formula & space group & case & method & remark & result & measured \\
\hline
Cd2Hg3Te5 & R3m & -1% biaxial strain in the (0001) plane & SevenNet-l3i5 (machine-learned potential) & - & lowest optical phonon at the zone centre (negative if imaginary) 16.70 cm⁻¹ & - \\
barium aluminum niobate (Ba$_{2}$AlNbO$_{6}$) & Fm$\bar{3}$m & - & DFT-r2SCAN & doubtful & mean electron mass 1.07 electron masses & - \\
Si$_{3}$CGe$_{2}$ & I$\bar{4}$m2 & -1.2% uniaxial strain along [110] & DFT-PBEsol & without LO-TO splitting & top optical phonon 575 cm⁻¹ & - \\
CsRbLi$_{2}$Zn$_{2}$O$_{4}$ & C222 & +2% uniaxial strain along [001], other dimensions held & MACE-MPA-0 (machine-learned potential) & - & energy relative to the unstrained cell 1.825 meV/atom; uniaxial stress, positive in tension 1.868 GPa & - \\
Sc$_{4}$GaN$_{5}$ & R$\bar{3}$m & - & DFT-r2SCAN & - & volume 11.0 Å³ per atom & - \\
Ru$_{2}$Si & I4/mmm & on the lattice of Pt2Si & HISS & - & lowest optical phonon at the zone centre (negative if imaginary) 113.7 cm⁻¹ & - \\
In$_{4}$NAs$_{3}$ & P3m1 & at 6 GPa & GFN1-xTB (tight binding) & without LO-TO splitting & top optical phonon 451 cm⁻¹ & - \\
Fe$_{6}$Ni$_{3}$SiGe$_{2}$ & Imm2 & - & DFT-PBEsol & - & energy of formation -0.21 eV per atom & - \\
Cs$_{3}$Ag$_{3}$P$_{2}$ & R$\bar{3}$m & - & DFT-PBEsol & - & lowest optical phonon at the zone centre (negative if imaginary) 43.37 cm⁻¹; mean electronic relative permittivity 7.242; long-wavelength refractive index (mean over directions) 2.691 & - \\
LaNbSi$_{3}$ & P6$_{3}$/mmc & - & DFT-PBEsol & - & density of states within about 0.2 eV of the Fermi level 0.474 states/eV per atom; shear modulus (Hill average) 83.46 GPa; Young's modulus (Hill average) 204.6 GPa; elastic constant C11 248.3 GPa; elastic constant C12 79.24 GPa; elastic constant C13 62.08 GPa & - \\
IrGa$_{2}$ & P$\bar{6}$2m & - & DFT-r2SCAN & - & volume 14.8 Å³ per atom & IrGa2 (Cmcm): volume = 15.32 Å³/atom (diffraction) \\
Sn2PtTe6 & P-3m1 & - & DFT (LDA) & - & volume 27.2 Å³ per atom & - \\